DFT results

Calculations on orthorhombic Hf₃SiO₈ (Cmmm, #65) (ordered Pmmm structure) with r2SCAN yield an average volume per atom of 11 Å^3/atom.
Experiment gives unstrained Se (P3121) a volume of 26.10 Å³/atom (diffraction). With revPBE+D3, we obtain for trigonal Se (P3₂21, #154) (uniaxially strained by -0.75% along [112̄0]) an average volume per atom of 27 Å^3/atom.